Calculated properties

When ScN (Fm-3m) is measured, the Debye temperature is 721 K. SevenNet-0 (machine-learned potential) gives zinc blende scandium mononitride a longitudinal acoustic velocity (polycrystalline average) of 8.053 km s⁻¹, a transverse elastic wave velocity in the polycrystal of 3.868 km s⁻¹ and a Debye temperature Θ$_D$ from the average sound velocity of 528.7 K.
As measured, AuAl2 (Fm-3m) has a Debye temperature of 192 K (from 197Au recoil-free fraction, Mössbauer recoil-free fraction). SevenNet-l3i5 (machine-learned potential) predicts that purple plague (AuAl2) in Fm-3m has a longitudinal acoustic velocity (polycrystalline average) of 4.179 km s⁻¹, a transverse elastic wave velocity in the polycrystal of 1.674 km s⁻¹ and a Debye temperature Θ$_D$ from the average sound velocity of 213.2 K.
DFT-PBEsol predicts that rock salt yttrium mononitride in Fm$\bar{3}$m has a longitudinal acoustic velocity (polycrystalline average) of 7.573 km s⁻¹, a transverse elastic wave velocity in the polycrystal of 4.641 km s⁻¹ and a Debye temperature Θ$_D$ from the average sound velocity of 628.4 K.
DFT-PBEsol gives Ga$_2$ZnIr$_2$Co$_2$Fe in P4/mmm (2/2 superlattice) a longitudinal acoustic velocity (polycrystalline average) of 5.311 km s⁻¹, a transverse elastic wave velocity in the polycrystal of 2.800 km s⁻¹ and a Debye temperature Θ$_D$ from the average sound velocity of 402.9 K.
Experimentally, Mg2Si (Fm-3m) has a Debye temperature of 450 K. DFT-PBEsol gives magnesium silicide in Fm$\bar{3}$m a longitudinal acoustic velocity (polycrystalline average) of 7.665 km s⁻¹, a transverse elastic wave velocity in the polycrystal of 4.795 km s⁻¹ and a Debye temperature Θ$_D$ from the average sound velocity of 569.2 K.
When HgSe (F-43m) is measured, the Debye temperature is 151 K. DFT (r2SCAN) predicts that zinc-blende HgSe in F-43m has a longitudinal acoustic velocity (polycrystalline average) of 2.954 km s⁻¹, a transverse elastic wave velocity in the polycrystal of 1.324 km s⁻¹ and a Debye temperature Θ$_D$ from the average sound velocity of 143.6 K.
In experiments on ZnSe (F-43m), the longitudinal speed of sound is 4.58 km/s, the transverse speed of sound is 2.46 km/s and the Debye temperature is 276 K. DFT (r2SCAN) gives zinc blende ZnSe a longitudinal acoustic velocity (polycrystalline average) of 4.489 km s⁻¹, a transverse elastic wave velocity in the polycrystal of 2.410 km s⁻¹ and a Debye temperature Θ$_D$ from the average sound velocity of 283.4 K.
DFT-PBEsol gives Al$_2$Np in P6/mmm a longitudinal acoustic velocity (polycrystalline average) of 4.309 km s⁻¹, a transverse elastic wave velocity in the polycrystal of 2.568 km s⁻¹ and a Debye temperature Θ$_D$ from the average sound velocity of 322.1 K.
DFT (r2SCAN) gives RuCoFeGe in F$\bar{4}$3m (1/1 superlattice) a longitudinal acoustic velocity (polycrystalline average) of 5.917 km s⁻¹, a transverse elastic wave velocity in the polycrystal of 2.961 km s⁻¹ and a Debye temperature Θ$_D$ from the average sound velocity of 425.9 K.
DFT-PBEsol gives Cu$_4$ScGd in Pmma (1/1 superlattice) a longitudinal acoustic velocity (polycrystalline average) of 4.045 km s⁻¹, a transverse elastic wave velocity in the polycrystal of 1.662 km s⁻¹ and a Debye temperature Θ$_D$ from the average sound velocity of 221.4 K.
Experimentally, PbSe (Fm-3m) has a longitudinal speed of sound of 3220 m/s (NaCl type), a transverse speed of sound of 1750 m/s (300 K, ultrasonic pulse-echo) and a Debye temperature of 138 K (200 K, calorimetric). WC predicts that rock salt lead(II) selenide in Fm$\bar{3}$m has a longitudinal acoustic velocity (polycrystalline average) of 3.439 km s⁻¹, a transverse elastic wave velocity in the polycrystal of 1.926 km s⁻¹ and a Debye temperature Θ$_D$ from the average sound velocity of 208.0 K.
PET-OMAD-S (machine-learned potential) gives InZr$_3$ in Pm$\bar{3}$n a longitudinal acoustic velocity (polycrystalline average) of 4.276 km s⁻¹, a transverse elastic wave velocity in the polycrystal of 2.054 km s⁻¹ and a Debye temperature Θ$_D$ from the average sound velocity of 246.7 K.
PET-OMat-S (machine-learned potential) gives GaIrFeHf in F$\bar{4}$3m a longitudinal acoustic velocity (polycrystalline average) of 4.702 km s⁻¹, a transverse elastic wave velocity in the polycrystal of 2.511 km s⁻¹ and a Debye temperature Θ$_D$ from the average sound velocity of 340.0 K.
DFT (LDA) predicts that Pt$_4$Fe$_2$WMo in P4/mmm (1/1 superlattice) has a longitudinal acoustic velocity (polycrystalline average) of 5.244 km s⁻¹, a transverse elastic wave velocity in the polycrystal of 2.917 km s⁻¹ and a Debye temperature Θ$_D$ from the average sound velocity of 402.5 K.
DFT-PBEsol predicts that Cu$_4$RhTi in F$\bar{4}$3m has a longitudinal acoustic velocity (polycrystalline average) of 5.581 km s⁻¹, a transverse elastic wave velocity in the polycrystal of 2.780 km s⁻¹ and a Debye temperature Θ$_D$ from the average sound velocity of 402.1 K.
In the lab, HgS (cinnabar, P3121) shows a longitudinal speed of sound of 2.4 km/s and a transverse speed of sound of 1.27 km/s. In the lab, HgS (phase not stated) shows a Debye temperature of 152 K (calorimetric, extrapolated to 0 K). CHGNet 0.3.0 (machine-learned potential) gives beta-mercuric sulfide in F$\bar{4}$3m a longitudinal acoustic velocity (polycrystalline average) of 3.297 km s⁻¹, a transverse elastic wave velocity in the polycrystal of 1.393 km s⁻¹ and a Debye temperature Θ$_D$ from the average sound velocity of 156.4 K.
When ZrC (Fm-3m) is measured, the longitudinal speed of sound is 8.24 km/s (298 K) and the Debye temperature is 587 K (diffraction). PET-MAD-S 1.6 (machine-learned potential) predicts that rock salt zirconium monocarbide has a longitudinal acoustic velocity (polycrystalline average) of 8.011 km s⁻¹, a transverse elastic wave velocity in the polycrystal of 4.887 km s⁻¹ and a Debye temperature Θ$_D$ from the average sound velocity of 680.4 K.
MACE-MPA-0 (machine-learned potential) gives FeMoV$_6$ in Pm$\bar{3}$ a longitudinal acoustic velocity (polycrystalline average) of 5.534 km s⁻¹, a transverse elastic wave velocity in the polycrystal of 2.651 km s⁻¹ and a Debye temperature Θ$_D$ from the average sound velocity of 376.3 K.
DFT-PBEsol predicts that CrInFBrCl in Pmmm (1/1 superlattice) has a longitudinal acoustic velocity (polycrystalline average) of 4.092 km s⁻¹, a transverse elastic wave velocity in the polycrystal of 2.143 km s⁻¹ and a Debye temperature Θ$_D$ from the average sound velocity of 257.9 K.
DFT-PBEsol predicts that SnCo$_2$Cu in P4/mmm has a longitudinal acoustic velocity (polycrystalline average) of 5.360 km s⁻¹, a transverse elastic wave velocity in the polycrystal of 2.788 km s⁻¹ and a Debye temperature Θ$_D$ from the average sound velocity of 398.8 K.
PET-MAD-S 1.6 (machine-learned potential) gives C15 Os$_2$La a longitudinal acoustic velocity (polycrystalline average) of 3.475 km s⁻¹, a transverse elastic wave velocity in the polycrystal of 1.332 km s⁻¹ and a Debye temperature Θ$_D$ from the average sound velocity of 168.2 K.
Experiment gives PbS (Fm-3m) a longitudinal speed of sound of 3.77 km/s (galena), a transverse speed of sound of 1900 m/s (300 K, ultrasonic pulse-echo) and a Debye temperature of 229 K (from elastic constants). r²SCAN+rVV10 predicts that galena (lead(II) sulfide) has a longitudinal acoustic velocity (polycrystalline average) of 3.721 km s⁻¹, a transverse elastic wave velocity in the polycrystal of 2.091 km s⁻¹ and a Debye temperature Θ$_D$ from the average sound velocity of 233.1 K.
Measurements on CdSe (P63mc) find a longitudinal speed of sound of 3.68 km/s (polycrystal, 295 K, ultrasonic pulse-echo), a transverse speed of sound of 1.54 km/s (single crystal, 300 K, piezoelectrically active shear mode) and a Debye temperature of 180 K. DFT-PBEsol predicts that sphalerite-type cadmium selenide has a longitudinal acoustic velocity (polycrystalline average) of 3.599 km s⁻¹, a transverse elastic wave velocity in the polycrystal of 1.650 km s⁻¹ and a Debye temperature Θ$_D$ from the average sound velocity of 181.7 K.
PET-OMat-S (machine-learned potential) predicts that Co$_4$FeNb in F$\bar{4}$3m has a longitudinal acoustic velocity (polycrystalline average) of 5.443 km s⁻¹, a transverse elastic wave velocity in the polycrystal of 2.732 km s⁻¹ and a Debye temperature Θ$_D$ from the average sound velocity of 395.8 K.
In experiments on W (Im-3m), the longitudinal speed of sound is 5.41 km/s (bulk (plate) velocity, drawn), the transverse speed of sound is 2879 m/s, or 2.879 km/s (bcc, polycrystal) and the Debye temperature is 310 K (bcc, mean value). PET-OMAD-S (machine-learned potential) predicts that tungsten in Im$\bar{3}$m has a longitudinal acoustic velocity (polycrystalline average) of 4.829 km s⁻¹, a transverse elastic wave velocity in the polycrystal of 2.473 km s⁻¹ and a Debye temperature Θ$_D$ from the average sound velocity of 329.4 K.